Computed values

YNi4In intermetallic (F-43m, No. 216) by vdW-DF-cx (remark: doubtful: it includes the strain energy of another functional's geometry) -> E_form -0.42 eV atom⁻¹
Lu3H3I2ClBr3 (Cm, No. 8) by HSE06+D3(BJ) -> calculated VBM–CBM gap 4.29 eV
K2HOCl (P21/m) by r²SCAN+D4 -> electron effective mass 0.47 m0
CuZrSn intermetallic (P63mc, No. 186) by PET-OMat-S (machine-learned potential) -> E_form -0.38 eV atom⁻¹
2H-AlN, -1% uniaxial strain along [0001] by GGA-PBEsol -> mean atomic volume 10.4 Å3/atom [experiment: unstrained AlN (P63mc): volume = 10.43 Å³/atom (diffraction)]
cobalt aluminum germanide (Co3Al2Ge2) (Immm, No. 71), +0.5% biaxial strain in the (100) plane by CHGNet 0.3.0 (machine-learned potential) -> strain energy 0.284 meV atom⁻¹, mean in-plane stress σ_∥ (positive = tensile) 0.707 GPa
ordered Ta0.5Nb0.5As0.5P1.5 (Cm, No. 8) by GGA-PBEsol -> E_form -0.73 eV atom⁻¹
InGa3Sb4 (P-43m) by GGA-PBEsol -> bulk modulus K 49 GPa
M'-LuTaO4, +1.2% biaxial strain in the (100) plane by GGA-PBEsol -> ε_s 19.6 [experiment: unstrained LuTaO4 (M'-type fergusonite, P2/a, P2/c): static permittivity = 16.2 (ceramic, 300 K, infrared reflectivity fit)]
titanium ruthenium telluride (Ti6RuTe2) (P-62m, No. 189) by WC (remark: doubtful: it includes the strain energy of another functional's geometry) -> E_form -0.46 eV atom⁻¹
VRu2Zn intermetallic (P4/mmm, No. 123) by r²SCAN -> mean atomic volume 13.3 Å3/atom
LiNbOsPb intermetallic (F-43m, No. 216) by SevenNet-l3i5+D3(BJ) (machine-learned potential) -> lowest optical-branch frequency at the BZ center (negative for an imaginary mode) 111.9 cm^-1
lithium silver chloride (Li4AgCl5) (R3m, No. 160) by TASK -> electron effective mass 1.01 m0
titanium tantalum niobium carbide (TiTa2NbC2) (Pm, No. 6) by GGA-PBEsol -> E_form -0.64 eV atom⁻¹
Sr4PbTeSe4 (I4/m, No. 87) by GGA-PBEsol (remark: without LO-TO splitting) -> highest-frequency Γ mode without LO–TO splitting 151 cm^-1
Ir3In intermetallic (I4/mmm, No. 139) by rev-vdW-DF2 -> DOS within ~0.2 eV of E_F 0.630 states/eV per atom, mean Fermi speed 2.616 10⁵ m/s
Rh3AsP (I212121) by GGA-PBEsol (remark: without LO-TO splitting) -> highest-frequency Γ mode without LO–TO splitting 419 cm^-1
sodium lithium zirconium selenide (NaLiZrSe3) (C2/m, No. 12), -1.6% biaxial strain in the (001) plane by HSE06 -> unit cell dimension a 6.750 Å, b 11.49 Å, length of lattice vector c 7.115 Å, ρ_calc 4.524 g/cm^3, average nearest-neighbour interatomic distance 2.724 Å, shortest center-to-vertex distance in the Se coordination polyhedron 2.675 Å
tantalum oxide (Ta2O5) (Cmmm, No. 65) by r²SCAN -> lowest optical-branch frequency at the BZ center (negative for an imaginary mode) -33.78 cm^-1, average high-frequency dielectric constant 4.885, orientationally averaged refractive index in the long-wavelength limit 2.210 [experiment: Ta2O5 (phase not stated): electronic permittivity = 4.84 (refractive index squared), refractive index = 2.24 (single crystal, at 514.5 nm)]
Hf2ZrSSe5 (Cm), -1% biaxial strain in the (001) plane by rVV10 (remark: without LO-TO splitting) -> highest-frequency Γ mode without LO–TO splitting 284 cm^-1
calcium manganese phosphide (CaMn2P2) (P21/m, No. 11) by MS0 -> magnetic moment per atom 0.86 μB per atom
Rb2HfCl2I4 (C2/m, No. 12), +1% uniaxial strain along [100] by HSEsol (remark: without LO-TO splitting) -> highest-frequency Γ mode without LO–TO splitting 297 cm^-1
ordered SrMg0.5Zn0.5 (P4/mmm, No. 123), +1.12% shear strain between [100] and [001] by r²SCAN (remark: without LO-TO splitting) -> highest-frequency Γ mode without LO–TO splitting 166 cm^-1
Fe4Ir intermetallic (I4/m, No. 87), +3% uniaxial strain along [110] by GGA-PBEsol -> mean atomic volume 11.9 Å3/atom